Calculated properties

At the PET-OMat-S (machine-learned potential) level, Pt9AuSn2 (space group P4/mmm) shows a volume of 16.5 Å³ per atom.
According to HSE, scheelite ZrGeO4 has a lattice constant a of 4.863 Å, a lattice constant c of 10.55 Å, a density of 6.065 g/cm³, a mean distance to the nearest neighbour of 1.829 Å, a shortest distance from O to its first shell of neighbours of 1.767 Å and a longest distance from O to its first shell of neighbours of 1.767 Å. In the lab, ZrGeO4 (I41/a) shows a = 4.871, c = 10.57 Å (scheelite).
According to PET-OMat-S (machine-learned potential), SrTiIrAl (space group F-43m) has an elastic constant C11 of 145.3 GPa, an elastic constant C12 of 82.67 GPa and an elastic constant C44 of -12.20 GPa.
According to GGA-PBEsol, ordered Sr0.5Ca0.5RuO3 (space group P4/mmm) (remark: doubtful) has a formation energy of -1.84 eV per atom.
At the DFT-LDA level, CdS (space group R3m) shows a volume of 24.1 Å³ per atom. In experiments on CdS (F-43m), the volume is 24.81 Å³/atom (diffraction).
At the r2SCAN+SOC level, Y2SnC (space group P63/mmc) shows a density of states within about 0.2 eV of the Fermi level of 0.305 states/eV per atom.
According to rev-vdW-DF2, ordered In0.75Ga0.25Se0.75S0.25 (space group R3m) (+1.2% shear deformation between [11-20] and [0001]) (remark: doubtful: the gap is so narrow that the bands may be inverted) has a hole mass (harmonic mean over directions) of 0.096 m_e.
At the HSE level, Sc4P2SbAsO16 (space group Immm) (-1.2% [010] uniaxial strain) shows a computed band gap of 2.71 eV.
At the HSE level, MnS2 (space group P42/mnm) (remark: doubtful: this method may have relaxed the cell to another structure than the given one) shows a density of states within about 0.2 eV of the Fermi level of 0.273 states/eV per atom and a largest spin moment on one atom of 3.658 μB. In experiments on MnS2 (pyrite, Pa-3), the ordered moment is 5 μB (for Mn).
At the HSE level, SrMg2Hg2 (space group I4/mmm) (+0.8% (100) biaxial strain) shows a computed band gap of 0.00 eV.
According to r²SCAN, ordered Cs0.5Na0.5MgSb0.75As0.25 (space group I4mm) has a bulk modulus of 18 GPa.
At the GGA-PBEsol level, TiNiCo2 (space group P4/mmm) shows a longitudinal speed of sound in a polycrystal of 6.542 km/s, a transverse speed of sound in a polycrystal of 3.575 km/s and an elastic Debye temperature of 531.4 K.